Calculated properties

Formula  System  Theory  Volume per atom [A^3/atom]  experiment
cubic perovskite CaTiO3  under biaxial strain of +1% in the (001) plane  PET-OMat-S (machine-learned potential)  12  unstrained CaTiO3 (Pnma): volume 11.17 Å³/atom (diffraction)